Computed values

[DFT (LDA)] rutile-type iridium oxide, -1.5% biaxial strain parallel to (001): atomic volume = 10.0 Å^3/atom; vs observed: unstrained IrO2 (P42/mnm): volume = 10.68 Å³/atom (diffraction)
[DFT-PBE] FeWB [Fmmm]: atomic volume = 11.1 Å^3/atom
[DFT-PBEsol] BaSr3Si4N8 [Cm], -1.5% biaxial strain in the (001) plane: atomic volume = 13.7 Å^3/atom
[DFT-PBE] WSiC2 [P63mc]: atomic volume = 11.8 Å^3/atom
[MACE-MPA-0 (machine-learned potential)] Al2LuN3 [Immm]: atomic volume = 10.2 Å^3/atom
[SevenNet-l3i5 (machine-learned potential)] Ga3Au [Pm-3n]: atomic volume = 18.7 Å^3/atom
[PET-OMAD-S (machine-learned potential)] PbAl2HfO6 [R32]: atomic volume = 10.4 Å^3/atom
[PBE+D3(BJ)] indium disilicate [C2/m]: atomic volume = 12.3 Å^3/atom; vs observed: volume = 11.89 Å³/atom (300 K, diffraction)